{"compound": "HfZr3N2", "space_group": "Amm2", "system": "(010) surface, 11.4 Å film", "method": "HSE", "remark": "doubtful: it includes the strain energy of another functional's geometry", "surface energy [J/m2]": 2.24}
{"compound": "Be4Si3GeP2Sb2As4", "space_group": "P1, No. 1", "method": "SOGGA11", "remark": "doubtful: it includes the strain energy of another functional's geometry", "formation energy [eV/atom]": -0.16}
{"compound": "NiAl12", "space_group": "Im-3, No. 204", "system": "(001) surface, 3.7 Å thick film", "method": "HSE", "remark": "doubtful: it includes the strain energy of another functional's geometry", "surface energy [J/m2]": 0.99}
{"compound": "Y4CuIn", "space_group": "P21/m, No. 11", "system": "(110) surface, 8.3 Å thick film", "method": "GGA-PBEsol", "density of states within about 0.2 eV of the Fermi level [states/eV per atom]": 1.064}
{"compound": "Sc3Zn4Si2", "space_group": "P-62m, No. 189", "method": "r²SCAN", "lattice constant a [Å]": 6.461, "lattice constant c [Å]": 4.087, "density [g/cm³]": 5.087, "mean distance to the nearest neighbour [Å]": 2.605, "shortest distance between two atoms [Å]": 2.498}
{"compound": "NaAg3ZrSe2S2", "space_group": "Cmm2", "method": "BLYP", "mean electron effective mass [m_e]": 0.30}
{"compound": "In2GaP2As", "space_group": "Cm, No. 8", "system": "point defect Pb_In (next to 1 As and 3 P), 1/12 substitution", "method": "HSE", "remark": "doubtful", "net spin moment of the cell [μB]": 0.500, "largest spin moment on one atom [μB]": 0.053}
{"compound": "delta-LiAlO2", "system": "(110) surface, 8.2 Å thick film", "method": "r²SCAN", "surface energy [J/m2]": 2.20}
{"compound": "AuAg2", "space_group": "Immm, No. 71", "system": "(100) surface, 8.5 Å thick film", "method": "r²SCAN+SOC", "remark": "doubtful: it includes the strain energy of another functional's geometry", "surface energy [J/m2]": 1.12}
{"compound": "Fe3Co2PtNi6", "space_group": "Pm, No. 6", "method": "GGA-PBEsol", "net magnetic moment [μB/atom]": 1.25}
{"compound": "wolframite-type NiMoO4", "system": "point defect Mn_Ni, 1/4 substitution", "method": "GGA-PBEsol", "remark": "not the ground state; doubtful: the moment doesn't fit the electron count, so bands are partly filled on this k-mesh", "net spin moment of the cell [μB]": 9.25, "largest spin moment on one atom [μB]": 3.178}
{"compound": "Hf8Co4Sn3Sb", "space_group": "Cm, No. 8", "method": "HSEsol", "remark": "doubtful: it includes the strain energy of another functional's geometry", "energy of mixing from Hf2CoSn and Hf2CoSb in the P21/m structure [meV/atom]": 0.230}
{"compound": "CuGa5Te8", "space_group": "C2, No. 5", "system": "point defect Se_Te (site 1 of 4), 1/24 substitution", "method": "GGA-PBEsol", "calculated gap between filled and empty levels [eV]": 0.023}
{"compound": "NbPtSi", "space_group": "Pnma, No. 62", "system": "(010) surface, 3.8 Å thick film", "method": "r²SCAN", "density of states within about 0.2 eV of the Fermi level [states/eV per atom]": 0.666}
{"compound": "LaVO3", "space_group": "R-3c, No. 167", "method": "vdW-DF-cx", "remark": "not the ground state", "density of states within about 0.4 eV of the Fermi level [states/eV per atom]": 0.485, "spin polarisation near the Fermi level [%]": 89.95, "largest spin moment on one atom [μB]": 1.716, "measured": "LaVO3 (distorted perovskite, Pnma): ordered moment 1.3 μB (for V, neutron scattering)"}
{"compound": "CuF3", "space_group": "R-3c, No. 167", "method": "PBEsol+DMFT", "largest lasting moment of a d shell in the paramagnet [μB]": 1.784, "largest instantaneous moment of a d shell [μB]": 1.835}
{"compound": "Pt2Ni", "space_group": "I4/mmm, No. 139", "system": "(001) surface, 16.5 Å thick film", "method": "rVV10", "net magnetic moment [μB/atom]": 0.55}
{"compound": "Mn3FePt2Ni6", "space_group": "Pmm2, No. 25", "system": "point defect V_Ni^{0} (site 3 of 3), cell size N_atoms = 24", "method": "GGA-PBEsol", "density of states within about 0.4 eV of the Fermi level [states/eV per atom]": 1.098, "spin polarisation near the Fermi level [%]": 11.20, "net spin moment of the cell [μB]": 32.23, "largest spin moment on one atom [μB]": 3.364}
{"compound": "Ag3Al", "space_group": "C2/c", "method": "GGA-PBEsol", "density of states within about 0.4 eV of the Fermi level [states/eV per atom]": 0.288}
{"compound": "Ca2Pt7ZnP3", "space_group": "I-4m2, No. 119", "system": "point defect Au_Pt (site 1 of 4), 1/14 substitution", "method": "r²SCAN", "density of states within about 0.4 eV of the Fermi level [states/eV per atom]": 0.302}
{"compound": "ZrNiSi", "space_group": "Pnma, No. 62", "system": "point defect V_Si^{0}, cell size N_atoms = 24", "method": "r²SCAN", "mean outward shift of the defect site's first shell of neighbours [Å]": -0.029, "largest shift of a host atom [Å]": 0.152}
{"compound": "Mg2AgInS4", "space_group": "I-42m, No. 121", "system": "point defect Bi_Mg, 1/10 substitution", "method": "r²SCAN", "remark": "doubtful: the moment doesn't fit the electron count, so bands are partly filled on this k-mesh", "net spin moment of the cell [μB]": 0.750, "largest spin moment on one atom [μB]": 0.197}
{"compound": "BaYCu2Ge2", "space_group": "P-3m1", "system": "neutral Ba-on-Y antisite, 24-atom cell", "method": "mBEEF", "density of states within about 0.4 eV of the Fermi level [states/eV per atom]": 0.559}
{"compound": "Y5Rh2Pt", "space_group": "Fmmm, No. 69", "system": "point defect Y_i^{0}, cell size N_atoms = 32", "method": "GGA-PBEsol", "density of states within about 0.4 eV of the Fermi level [states/eV per atom]": 0.829}
{"compound": "W4MoO12", "space_group": "I4/mmm, No. 139", "system": "point defect O_i^{0}, cell size N_atoms = 34", "method": "r²SCAN", "remark": "doubtful", "net spin moment of the cell [μB]": 3.021}
{"compound": "Sr2HfZrO6", "space_group": "P4/m, No. 83", "method": "r²SCAN", "volume [Å³/atom]": 13.8}
{"compound": "ZrTi3Nb3", "space_group": "P21/m", "method": "GGA-PBEsol", "remark": "without LO-TO splitting", "highest zone-center phonon frequency [cm-1]": 245}
{"compound": "Pd4Ag", "space_group": "C2/m", "system": "Li substituting for Pd (next to 4 Ag and 8 Pd), 1 in 28", "method": "r²SCAN+D3(BJ)", "density of states within about 0.4 eV of the Fermi level [states/eV per atom]": 1.271}
{"compound": "Ni4AgIn", "space_group": "F-43m, No. 216", "system": "point defect V_In^{0}, 24-atom host supercell, chemical potentials taken from the elemental phases", "method": "HSE", "remark": "not the ground state; doubtful: it includes the strain energy of another functional's geometry", "formation energy [eV]": 2.91}
{"compound": "triclinic CaGe2O5", "system": "point defect Na_Ge (site 1 of 3), 1/8 substitution", "method": "GGA-PBEsol", "remark": "doubtful: two programs disagree under PBEsol", "largest spin moment on one atom [μB]": 0.630}
{"compound": "Cu3N", "space_group": "Pm-3m", "system": "Cl substituting for N, 1 in 8", "method": "r²SCAN+rVV10", "substitution energy [eV]": 0.15}
{"compound": "YZr4O9", "space_group": "P1", "system": "neutral O vacancy (site 9 of 9), 28-atom cell", "method": "r²SCAN", "density of states within about 0.4 eV of the Fermi level [states/eV per atom]": 0.118}